First-principles data

| Crystal | Space group | Functional | Mean atomic volume [Å^3/atom] | expt. |
|---|---|---|---|---|
| La$_{4}$Rh$_{3}$ | I$\bar{4}$3d | DFT-r2SCAN | 25.9 | volume = 25.70 Å³/atom (diffraction) |
| Hf$_{2}$Re$_{4}$Si$_{5}$ | Ibam | DFT-r2SCAN | 14.5 | - |
| Cr$_{4}$SiB$_{4}$ | Immm | DFT-r2SCAN | 8.6 | - |
| ScSi | Pnma | DFT-r2SCAN | 18.1 | - |
| MoSBr | F$\bar{4}$3m | DFT-r2SCAN | 21.0 | - |
| Cu(BF4)F | P21/c | r²SCAN+U+rVV10 | 11.8 | - |
| Ca$_{2}$AgNi$_{2}$V$_{2}$O$_{8}$(AsO$_{4}$) | I4$_{1}$/acd | r²SCAN+U | 11.9 | - |
| Ba$_{3}$LaLu$_{2}$ScO$_{9}$ | R3 | DFT-r2SCAN | 16.5 | - |
| Ga$_{6}$Sn$_{2}$GeSe$_{9}$ | P31m | r²SCAN+rVV10 | 26.5 | - |
| MgCo$_{2}$TiO$_{6}$ | R3 | r²SCAN+U | 9.3 | - |
| Mg$_{3}$Al$_{2}$C$_{2}$S$_{2}$ | P$\bar{3}$m1 | r²SCAN+rVV10 | 13.9 | - |
| Cs$_{2}$Hg$_{2}$ZnSnSb$_{4}$ | P4$_{2}$/mcm | DFT-HSE06 | 35.1 | - |
| SrAgAlSb$_{2}$ | P3m1 | DFT-HSE06 | 28.7 | - |
| Tl4BaS7 | Pmn21 | r²SCAN+rVV10 | 26.9 | - |
| HgIn$_{2}$SnP$_{4}$ | I$\bar{4}$2m | DFT-HSE06 | 25.5 | - |
| Nb$_{3}$As$_{2}$Te$_{2}$ | R3m | r²SCAN+rVV10 | 21.5 | - |